Calculated properties

Compound, Space group, Theory, Result, observed
Mg5Ga2Sn2, Cmce, r2SCAN, DOS at EF 0.37 per eV per atom, -
SrAl2Si2, No. 62, r2SCAN, DOS at EF 0.058 per eV per atom, -
K2SiO2S, P-1, r2SCAN, m*_DOS (electrons) 0.43 m₀; effective DOS Nc (T = 300 K) 7.2e+18 cm⁻³; ΔE to next CB 1.47 eV; effective mass (holes) 5.4 m₀; hole DOS mass mdh 6.0 m₀; effective density of states at the valence band edge at 300 K 3.7e+20 cm⁻³, -
C23H28NO3P, P1, r²SCAN+rVV10, per-atom electron population of the occupied O(2p) states 4.6; occupied O 2p band center relative to the valence band maximum -4.22 eV; per-atom electron population of the occupied N(2p) states 3.6; occupied N 2p band center relative to the valence band maximum -5.83 eV, -
Fe5Ni3, No. 69, r2SCAN, optical absorption per unit volume of a small spherical particle in water between 400 and 700 nm 14 μm²/μm³; optical absorption per unit volume of a small spherical particle in water between 700 and 1350 nm 5.1 μm²/μm³, -
InGaSn5, No. 123, r2SCAN, average partial charge on indium by Bader partitioning 0.14 e; average partial charge on gallium by Bader partitioning -0.13 e; average partial charge on tin by Bader partitioning 0.00 e, -
Ti3WC4, R-3m, r2SCAN, absorptive part of the interband relative permittivity at 3 eV 19; absorptive part of the interband relative permittivity at 5 eV 11, -
ZrMnAu4, P4/mmm, r2SCAN, magnetic moment per atom 0.64 μB/atom, -
KBa2USe5, No. 71, HSE06, theoretical Eg 1.58 eV, -
Mg2Pd3Sn, R-3m, r2SCAN, "hyperbolic bandwidth 0.00 eV; mean ε2 over 800–2500 nm (interband only, no Drude term) 49", -
KNiPO4, R-3, r²SCAN+U, mean atomic volume 13.5 Å3/atom, KNiPO4 (Pna21): volume = 14.12 Å³/atom (diffraction)
LaPtSb, No. 186, r²SCAN+rVV10, absorptive part of the interband relative permittivity at 3 eV 13; absorptive part of the interband relative permittivity at 5 eV 8.0, -
Ca2Cr2O7, No. 12, r²SCAN+U, paramagnetic Curie–Weiss temperature 307 K, -
thallium manganese chloride, No. 62, r²SCAN+U shifted to the HSE06 gap, photon energy at which the direct absorption coefficient reaches 1 μm⁻¹ 5.39 eV; theoretical optical absorption onset relative to Eg 0.14 eV; photon energy at which the direct absorption coefficient reaches 10 μm⁻¹ 5.57 eV; direct absorption coefficient at 589 nm 0.00 per μm; ideal solar cell efficiency for a 0.5 μm thick absorber with direct absorption only 0.0 %, -
Zr2Co5AlB2, No. 127, r2SCAN, K0 204 GPa, -
NbPdPt6, No. 69, r2SCAN, absorptive part of the interband relative permittivity at 3 eV 19; absorptive part of the interband relative permittivity at 5 eV 6.9, -